First-principles data

Ag₂CO₃ (No. 63)
functional: optB86b-vdW
ρ: 5.85 g/cm^3
formation energy with respect to competing phases: 29 meV atom⁻¹
expt.: Ag2CO3 (P21/m): density = 6.077 g/cm³ (given as specific gravity)

BaAg₂Te₂ (No. 164)
functional: r2SCAN+rVV10
ρ: 6.57 g/cm^3
cohesive energy (E_coh): 3.60 eV atom⁻¹

MnBeSi (P4/nmm)
functional: r2SCAN+rVV10
atomic volume: 11 Å³ per atom

NaLaTc₂O₆ (No. 155)
functional: HSE06 hybrid DFT
ΔHf: -2.2 eV atom⁻¹

alpha-GaO(OH)
functional: r2SCAN meta-GGA
ΔHf: -1.7 eV atom⁻¹
expt.: formation enthalpy = -705.1 kJ/mol (powder, from solubility measurements and heat-capacity entropy)

BaZn₂As₂ (No. 123)
functional: r2SCAN+rVV10
atomic volume: 24 Å³ per atom
expt.: BaZn2As2 (Pnma): volume = 23.19 Å³/atom (diffraction)

RbLi₂BP₂ (No. 139)
functional: LAK
calculated direct gap Eg^dir: 2.31 eV

AgTeAt (No. 76)
functional: r2SCAN meta-GGA
ρ: 6.77 g/cm^3